delta′-Ti2N (I41/amd), +2% biaxial strain in the (001) plane / HSE12s / DOS within ~0.2 eV of EF: 0.314 states/eV per atom / strain energy: 15.32 meV atom⁻¹ / mean in-plane stress (negative in compression): 9.511 GPa
tetragonal CoNi2In3 (P4/mmm) / GGA-PBEsol (remark: without LO-TO splitting) / highest optical phonon frequency at Γ: 197 cm^-1
LuLaC2 (R-3m), on the lattice of LuLaO2 / DFT-LDA / DOS within ~0.2 eV of EF: 1.219 states/eV per atom
P2Se (P21/m) / Hartree-Fock / calculated Eg (direct): 5.529 eV
orthorhombic InAlSb2 (Pmm2) / GGA-PBEsol / atomic volume: 31.8 Å³ per atom
tetragonal yttrium orthoniobate (I41/a) / HSE / atomic volume: 12.3 Å³ per atom; vs experiment: YNbO4 (C2/c): volume = 12.36 Å³/atom (diffraction)
orthorhombic Cu2CdSiS2Te2 (Fmm2) / r²SCAN / hole effective mass (harmonic mean over directions): 0.503 m0
ceria (CeO2) (Fm-3m), -1.5% uniaxial strain along [001] / r²SCAN / strain energy: 3.291 meV atom⁻¹ / applied uniaxial stress (σ > 0 for tension): -4.782 GPa
tetragonal In3GaAs4 (P-4m2), +1.5% (110) biaxial strain / r²SCAN / atomic volume: 27.4 Å³ per atom
trigonal SnSTe (P3m1) / DFT-LDA / DOS within ~0.2 eV of EF: 0.338 states/eV per atom
RbBrF2 (R-3m) / r²SCAN+D3(BJ) / formation enthalpy: -1.96 eV per atom
hexagonal Ta4Cr3 (P6/mmm) / GGA-PBEsol / lowest optical-branch frequency at the BZ center (negative for an imaginary mode): 113.3 cm^-1